{"formula": "rutile tin dioxide", "case": "uniaxial [001] strain of -0.8%", "experiment": "unstrained SnO2 (P42/mnm): highest zone-centre phonon 781 cm⁻¹ (Raman)", "xc": "PBEsol", "remark": "without LO-TO splitting", "maximum zone-center phonon frequency (no LO-TO splitting) [1/cm]": 738}
{"formula": "CuF2", "case": "sheet", "xc": "r2SCAN", "hole effective mass (harmonic mean over directions) [m0]": 3.105, "maximum site-projected spin moment [Bohr magnetons]": 0.755}
{"formula": "NbFe2Al", "sg": "#225", "case": "fixed VFe2Al cell", "xc": "r2SCAN", "maximum site-projected spin moment [Bohr magnetons]": 0.000}
{"formula": "hollandite KIr4O8", "sg": "#87", "xc": "PBE", "remark": "doubtful: the average over energy may be far from the value at the Fermi level itself, and can even change the other way", "electronic density of states near the Fermi level (within about 0.4 eV) [states/eV per atom]": 0.539}